First-principles data

- TaMo3S8 in Imm2, -0.5% uniaxial strain along [001]: vdW-DF volume 20 A^3/atom
- ilmenite-type ZnSnO3 in R-3: DFT (PBE) computed minimum direct band gap 1.381 eV; vs measured: optical gap 3.7 eV (at an unstated temperature, by optical absorption)
- AgMo3 in P4/mmm: PET-MAD-S 1.6 (machine-learned potential) (remark: doubtful: it relaxed to a cell whose proportions differ from the given one's by over 8%; without LO-TO splitting) ω_max(Γ) 214 cm-1
- WMoSe2Te2 in P3m1, +1.5% biaxial strain in the (0001) plane: hybrid DFT (HSE06) computed minimum direct band gap 1.448 eV
- monoclinic La2YLuO6 (lanthanum yttrium lutetium oxide) in Pm, #6, -2.4% [010] uniaxial strain: SevenNet-0 (machine-learned potential) strain energy 1.712 meV per atom, uniaxial normal stress (compression negative) -1.176 GPa
- orthorhombic VOSe in Cmmm, #65: DFT (PBE) computed band gap E_g 0.0 eV
- cubic Ag2KVF6 (silver potassium vanadium fluoride) in Fm-3m, #225: DFT (PBEsol) formation energy per atom -1.9 eV per atom
- orthorhombic WMoS6 (tungsten molybdenum sulfide) in Cmmm, #65: AM05 (remark: doubtful: it includes the strain energy of another functional's geometry) formation energy per atom -0.1 eV per atom
- rhombohedral intermetallic Ag3Au3Sn2 in R-3m, #166: DFT (PBEsol) electronic density of states near the Fermi level (within about 0.2 eV) 0.260 states/eV per atom
- orthorhombic W2TeO9 in Cmmm, #65: DFT (PBE) calculated density 6.329 g/cc, avg. NN distance r_NN 1.912 angstrom, a-axis length 5.407 angstrom, unit cell dimension b 16.21 angstrom, lattice parameter c 3.826 angstrom, average of the 6 shortest interatomic distances from the Te site 1.912 angstrom
- monoclinic BaSr2Sn3O6 (barium strontium tin oxide) in C2, #5, biaxial ε_∥ = -1.2%, (001) plane: HSE03 computed minimum direct band gap 0.556 eV
- tetragonal Mg2CdZnO4 (magnesium cadmium zinc oxide) in P4mm, #99: RPBE volume 11 A^3/atom
- tetragonal SbAl in I41/amd, #141: SevenNet-l3i5 (machine-learned potential) (remark: doubtful: it relaxed to a cell whose proportions differ from the given one's by over 8%) volume 23 A^3/atom; vs measured: SbAl (F-43m): volume 28.86 Å³/atom (diffraction)
- trigonal Mo3ReS5Se3 in P3m1, #156, biaxial ε_∥ = -0.8%, (0001) plane: PBE+D3(BJ) ε_zz (z normal to the (0001) plane) 0.291 %
- orthorhombic ScCdInO4 (scandium cadmium indium oxide) in Imma, #74, -1.5% [100] uniaxial strain: MACE-MPA-0 (machine-learned potential) volume 14 A^3/atom
- trigonal Te in P3121: PBE+SOC (remark: doubtful: the gap is so narrow that the bands may be crossed or inverted) computed band gap E_g 0.0 eV; vs measured: band gap 0.32 eV (trigonal, quoted from earlier literature)